Calculated properties

crystal & symmetry & case & functional & volume [Å³/atom] & measured \\
\hline
CaCl$_{5}$Ti & C2/c & -0.75% uniaxial strain along [001] & PET-OMat-S (machine-learned potential) & 27.3 & - \\
Pb2ZrNbO6 & P4/mmm & +1% biaxial strain in the (001) plane & SevenNet-0 (machine-learned potential) & 14.6 & - \\
In$_{2}$N$_{4}$ScY & P2/m & -0.5% uniaxial strain along [100] & GGA-PBEsol & 12.6 & - \\
CuGeInSe$_{4}$ & I$\bar{4}$ & +1% biaxial strain in the (001) plane & r²SCAN & 25.9 & - \\
Cu8SbAs3 & Amm2 & +0.5% biaxial strain in the (010) plane & r²SCAN & 14.6 & - \\
HfO$_{6}$Pb$_{2}$Ti & Fm$\bar{3}$m & -1.2% uniaxial strain along [110] & r²SCAN & 13.0 & - \\
N$_{4}$NbTi$_{2}$V & Pmmm & -1% biaxial strain in the (001) plane & PET-OMAD-S (machine-learned potential) & 9.3 & - \\
CGePb$_{2}$ & R3m & - & PET-OMat-S (machine-learned potential) & 26.0 & - \\
Al$_{3}$As$_{2}$Sb & C222$_{1}$ & - & GGA-PBE & 25.6 & - \\
NbO$_{5}$Ta & P2/m & - & r²SCAN & 12.4 & - \\
lead monoselenide (PbSe) & I4/mmm & - & DFT-LDA & 27.7 & PbSe (Fm-3m): volume 28.67 Å³/atom (298 K, diffraction) \\
Ge$_{2}$O$_{8}$SiZr & P$\bar{1}$ & - & GGA-PBE & 10.1 & - \\
AlAsGaN & Pmm2 & - & GGA-PBE & 16.5 & - \\
In4AlP2As3 & I-4m2 & - & PET-OMat-S (machine-learned potential) & 27.0 & - \\
Co$_{6}$Nb$_{3}$PtW$_{3}$ & Cm & - & GGA-PBEsol & 13.3 & - \\
Ge$_{3}$Si & P$\bar{4}$m2 & +1% uniaxial strain along [001] & r²SCAN & 22.3 & - \\
CuAu-ordered GaInP$_{2}$ & P$\bar{4}$m2 & - & PET-MAD-S 1.6 (machine-learned potential) & 22.9 & - \\
Ge$_{2}$SiSn & P$\bar{4}$m2 & -2% uniaxial strain along [100] & DFT-LDA & 23.8 & - \\
Si2GeO6 & C222 & +1.5% biaxial strain in the (100) plane & rigid-ion Morse (force field) & 15.1 & - \\
Ge$_{3}$W$_{5}$ & I4/mcm & - & GGA-PBEsol & 15.0 & - \\
NiAs-type TiTe & P63/mmc & - & GGA-PBE & 21.2 & volume 20.34 Å³/atom (diffraction) \\
Co$_{3}$Li$_{2}$NiO$_{8}$ & R3m & - & GGA-PBE & 9.4 & - \\
MgO$_{2}$Zn & P3m1 & - & AM05 & 12.0 & - \\
CaMgN$_{4}$Ta$_{2}$ & I$\bar{4}$m2 & -2.25% biaxial strain in the (001) plane & PET-OMat-S (machine-learned potential) & 10.8 & - \\
W3MoS3Se5 & Cm & +0.8% biaxial strain in the (100) plane & PBE+D3(BJ) & 19.2 & - \\
AgAuO & Cmme & +1.6% uniaxial strain along [100] & GGA-PBEsol & 17.1 & - \\
fcc copper & - & - & EAM (force field) & 11.8 & volume 11.49 Å³/atom (180 K, diffraction) \\
β-plumbic oxide & - & +1.6% uniaxial strain along [110] & SCAN & 14.5 & unstrained PbO2 (P42/mnm): volume 13.88 Å³/atom (diffraction) \\
InPbS & R$\bar{3}$m & - & rev-vdW-DF2 & 29.2 & - \\
ilmenite potassium metaantimonate & - & - & DFT-LDA & 15.1 & volume 15.11 Å³/atom (diffraction) \\
CdMg$_{2}$S$_{8}$Zn$_{5}$ & R3m & - & GGA-PBE & 21.6 & - \\
M-yttrium orthotantalate & - & - & r²SCAN & 12.3 & YTaO4 (P2/c): volume 12.21 Å³/atom (diffraction) \\